DFT results

Within GW (G₀W₀@PBE), BaSnTi2O6 in P4/mmm is found to have a computed bandgap energy of 2.72 eV.
When BaO2 (I4/mmm) is measured, the volume is 16.33 Å³/atom (diffraction). Within PET-OMat-S (machine-learned potential), tetragonal BaO2 in I4/mmm is found to have a V/N of 17.3 Å³/atom.
W3MoS8 in Pmm2 (-1% biaxial strain in the (010) plane) was studied in PBE+D3(BJ), where its longest center-to-vertex distance in the W coordination polyhedron equals 2.401 Å and its strain perpendicular to the (010) plane equals 0.343 %.
Within WC, body-centered cubic Au (remark: doubtful) is found to have a DOS near E_F (about ±0.2 eV) of 0.286 states/eV per atom.
Within PBEsol, Sn6SiO8 in P63mc (-2.4% biaxial strain in the (0001) plane) is found to have an average electron effective mass of 0.31 m_e.
CaSrO4 in C2/m was studied in r2SCAN+D4, where its average electron effective mass equals 1.39 m_e.
VNiSi in F-43m was studied in PBEsol, where its formation energy equals -0.36 eV atom⁻¹.
Within PBEsol, Nb2AsP in Pc (-3% biaxial strain in the (001) plane) is found to have a V/N of 15.9 Å³/atom.
Within rev-vdW-DF2, AlBN2 in Pmmn (at 4 GPa) (remark: without LO-TO splitting) is found to have a highest optical phonon frequency at Γ of 1225 1/cm.
Within PBEsol, W2TeO9 in Cmmm (-2.4% uniaxial strain along [001]) is found to have an E(ε) − E(0) of 17.04 meV per atom and a stress along the uniaxial loading direction (positive for tension) of -15.48 GPa.
Within r2SCAN+D3(BJ), AlInN2 in Cm is found to have an average high-frequency dielectric constant of 5.564 and a mean long-wavelength refractive index of 2.359.
HfZrO4 in R-3m was studied in HSE06@PBE, where its computed bandgap energy equals 5.48 eV.
Within PBE+U, Au2MnO3 in Pmmn is found to have a lattice parameter a of 4.661 Å, a length of lattice vector b of 10.39 Å and a lattice parameter c of 3.403 Å.
TiNbGe4 in F222 was studied in LDA, where its DOS near E_F (about ±0.2 eV) equals 0.367 states/eV per atom.
GaBNP in P-6m2 (+1.2% biaxial strain in the (0001) plane) was studied in CHGNet 0.3.0+D3(BJ) (machine-learned potential), where its V/N equals 15.1 Å³/atom.
CoNi4Si10 in R-3m (-3% uniaxial strain along [0001], other dimensions held) was studied in PBE, where its DOS near E_F (about ±0.4 eV) equals 0.232 states/eV per atom, its E(ε) − E(0) equals 10.94 meV per atom and its stress along the uniaxial loading direction (positive for tension) equals -9.150 GPa.